DFT results

barium hexaboride (BaB6) (space group Pm-3m)
functional: rVV10
bulk modulus: 146 GPa

Ba4Ru3O10 (space group Cmce)
functional: revPBE+D3
bulk modulus: 101 GPa
measured: bulk modulus = 113.3 GPa (X-ray diffraction to 5.4 GPa)

spinel Sn3N4 (space group Fd-3m)
functional: vdW-DF3-opt2
bulk modulus: 167 GPa
measured: bulk modulus = 149 GPa (γ, spinel, equation of state)

rock salt barium selenide
functional: DFT-PBE
bulk modulus: 36 GPa
measured: bulk modulus = 36 GPa (rock-salt)

hexagonal diiron phosphide
functional: PBEsol, Reuss's bound at 300 K, on the crystal relaxed again in that
bulk modulus: 205 GPa
measured: bulk modulus = 165 GPa (powder)

chalcopyrite cadmium germanium arsenide
functional: DFT-HSE06
bulk modulus: 62 GPa
measured: bulk modulus = 69.7 GPa

lithium tetraborate (Li2B4O7) (space group I41cd)
functional: r2SCAN+D4, Reuss's bound, as under hydrostatic pressure
bulk modulus: 40 GPa

tetragonal barium molybdate
functional: DFT-r2SCAN
bulk modulus: 63 GPa
measured: bulk modulus = 56 GPa (scheelite, high-pressure synchrotron powder X-ray diffraction)

Re2P (space group Pnma)
functional: DFT-r2SCAN
bulk modulus: 318 GPa
measured: bulk modulus = 304 GPa (powder)

SrIn2As2 (space group P63/mmc)
functional: rVV10
bulk modulus: 43 GPa

PbAlO(BO3) (space group Pnma)
functional: r2SCAN+D3
bulk modulus: 92 GPa

spherocobaltite (cobalt carbonate)
functional: revTPSS, Reuss's bound, as under hydrostatic pressure
bulk modulus: 121 GPa
measured: bulk modulus = 125 GPa (calcite structure, powder, 300 K, high-pressure energy-dispersive XRD)

B2 YMg (space group Pm-3m)
functional: vdW-DF2
bulk modulus: 40 GPa
measured: bulk modulus = 42 GPa (Voigt average from measured stiffnesses)

terbium nitride (TbN) (space group Fm-3m)
functional: BEEF-vdW
bulk modulus: 156 GPa
measured: bulk modulus = 176 GPa (high-pressure X-ray powder diffraction to 43 GPa)

hcp gadolinium
functional: PBE0
bulk modulus: 40 GPa
measured: bulk modulus = 37 GPa (hcp, isothermal)

beta-gallium oxide (space group C2/m)
functional: r2SCAN+D3
bulk modulus: 185 GPa
measured: bulk modulus = 202 GPa (β)